Calculated properties

Compound; Symmetry; Case; Functional; Remark; Result; experimental value
GaZr3N2; #194; lead replacing gallium (Pb_Ga), 1/6 substitution; r²SCAN+SOC; doubtful: it includes the strain energy of another functional's geometry; substitutional energy 0.49 eV; -
AlAu4; #198; -; EAM (force field); -; mean atomic volume 17.3 A^3/atom; volume 16.59 Å³/atom (diffraction)
TaSn3S4Se4; Pm; -; rVV10; -; formation energy from the elements -0.53 eV/atom; -
Hf4ScN4; #87; (001) surface plane, film 9.0 angstroms in thickness; HSE; -; work function 2.40 eV; -
ZnCr4C2P; #187; aluminum replacing zinc (Al_Zn), 1/4 substitution; GGA-PBEsol; doubtful: the cells may be in different spin or electronic states, so their differences needn't come from the stated change; substitutional energy -0.61 eV; -
MnY2Se4; #141; gallium replacing manganese (Ga_Mn), 1/4 substitution; LDA; doubtful: it includes the strain energy of another functional's geometry; substitutional energy -0.23 eV; -
2H-GaAs; -; -; LDA; -; mean atomic volume 22.3 A^3/atom; GaAs (F-43m): volume 22.59 Å³/atom (diffraction)
CrKCs2Br6; #225; neutral fluorine interstitial (F_i), 30-atom supercell, elemental reference states; GGA-PBEsol; -; E_form -1.63 eV; -
Sc6Ag5Cu; Immm; neutral Sc vacancy (next to 6 Ag, 2 Cu and 6 Sc), 24-atom cell; HSEsol; -; mean density of states in a window of roughly ±0.4 eV centred on E_F 0.625 states/eV per atom; -
Cd3SeTe2; #9; antimony replacing selenium (Sb_Se), 1/6 substitution; GGA-PBEsol; doubtful; "total spin moment m_s of the cell 0.108 μ_B; largest atomic spin magnetic moment 0.019 μ_B"; -
IrV2WO8; #44; indium replacing vanadium (In_V) (site 2 of 2), 1/6 substitution; HSE; -; "mean density of states in a window of roughly ±0.4 eV centred on E_F 0.002 states/eV per atom; total spin moment m_s of the cell 7 μ_B; largest atomic spin magnetic moment 1.563 μ_B"; -
SrSiO3; Pm-3m; Sn substituting for Si, 1 in 8; r²SCAN+D3(BJ)-ATM; -; substitutional energy 3.09 eV; -
LuSbI6; #5; -; MACE-MPA-0+D3(BJ) (machine-learned potential); -; lowest zone-center optical phonon frequency (negative if imaginary) 33.72 cm⁻¹; -
HgBaKSb; #216; (110) surface plane, film 14.4 angstroms in thickness; r²SCAN; -; electron affinity χ 2.18 eV; -
Rh4Ru; #166; (10-11) surface plane, film 6.9 angstroms in thickness; r²SCAN; -; mean density of states in a window of roughly ±0.2 eV centred on E_F 1.388 states/eV per atom; -
V2Se; #129; tellurium replacing selenium (Te_Se), 1/8 substitution; TM; -; mean density of states in a window of roughly ±0.4 eV centred on E_F 0.792 states/eV per atom; -
Ag2TeS; #36; neutral vacancy on the silver sublattice (V_Ag) (next to 3 Ag, 1 S and 2 Te), 32-atom supercell, elemental reference states; LDA; doubtful: it includes the strain energy of another functional's geometry; E_form 0.22 eV; -
tetragonal zircon BiVO4; I41/amd; -; DD-r²SCANH; -; "calculated maximum gap around the Fermi energy 4.360 eV; calculated E_gap (HOMO-LUMO) 4.360 eV"; -
Al6As5Sb; #146; tin replacing antimony (Sn_Sb), 1/4 substitution; GGA-PBEsol; -; "calculated maximum gap around the Fermi energy 1.129 eV; calculated E_gap (HOMO-LUMO) 0.000 eV"; -
Zn7MgSeTe7; #25; -; optPBE-vdW; -; mean atomic volume 29.7 A^3/atom; -
HfTaMn2; P4/mmm; (110) surface, 6.5 Å film; BEEF-vdW; -; "mean density of states in a window of roughly ±0.2 eV centred on E_F 1.123 states/eV per atom; spin polarization P close to the Fermi level -45.78 %; largest atomic spin magnetic moment 1.905 μ_B"; -
PbRb2O3; #62; gallium replacing lead (Ga_Pb), 1/4 substitution; AM05; -; "total spin moment m_s of the cell 1.003 μ_B; largest atomic spin magnetic moment 0.467 μ_B"; -
vacancy-ordered double perovskite Cs2TeI6; -; -; HSE; -; "calculated maximum gap around the Fermi energy 2.116 eV; calculated E_gap (HOMO-LUMO) 2.116 eV"; optical gap 1.59 eV (UV-vis reflectance)
WNb2ZrN4; #156; -; HSE; -; mean density of states in a window of roughly ±0.2 eV centred on E_F 0.321 states/eV per atom; -
CuCo2Nb; #225; -; PET-OMat-S (machine-learned potential); -; lowest zone-center optical phonon frequency (negative if imaginary) 199.0 cm⁻¹; -
Mo2WSe4Te2; #8; nanosheet, thickness of 2 layers; r²SCAN+D3(BJ); doubtful; hole conductivity effective mass (directional harmonic mean) 0.604 m0; -
InPd3; #221; (311) surface plane, film 4.8 angstroms in thickness; HSE; -; calculated energy gap 0.00 eV; -
Ga4Sc2La; #71; (010) surface plane, film 8.3 angstroms in thickness; GGA-PBEsol; -; mean density of states in a window of roughly ±0.2 eV centred on E_F 0.880 states/eV per atom; -
InPdMg3; -; thin film exposing the (001) face, film thickness ~9 Å, plane indexed on the ordered lattice; WC; doubtful; mean density of states in a window of roughly ±0.2 eV centred on E_F 0.578 states/eV per atom; -
SnAl2I4Br2; #1; -; r²SCAN; doubtful: it includes the strain energy of another functional's geometry; mixing enthalpy with respect to R3 Al2SnI6 and R3 Al2SnBr6 -1.549 meV atom⁻¹; -
GaCu4Pt; #164; (10-10) surface plane, film 3.6 angstroms in thickness; r²SCAN; -; mean density of states in a window of roughly ±0.2 eV centred on E_F 0.457 states/eV per atom; -
Al3AgTi2; #65; (010) surface plane, film 18.6 angstroms in thickness; EAM (force field); -; surface energy σ 1.28 J m-2; -